Within r2SCAN+rVV10, MoSeTe in #164 (+1.5% (0001) biaxial strain, out-of-plane dimension fixed) is found to have a computed Eg (direct) of 1.191 eV.

Within hybrid DFT (HSE06), wurtzite CdTe in P63mc is found to have a computed Eg (direct) of 1.401 eV. Experimentally, CdTe (P63mc) has a band gap of 1.47 eV (film, UV-Vis absorption).

Within DFT (PBEsol), manganese dioxide in #205 (AFM, alternating (001) planes) is found to have a mean atomic volume of 8.3 Å³ per atom. Experiment gives MnO2 (P42/mnm) a volume of 9.26 Å³/atom (diffraction).

VWSSe3 in #156 was studied in DFT (r2SCAN), where its magnetic moment equals 0.16 μB/atom.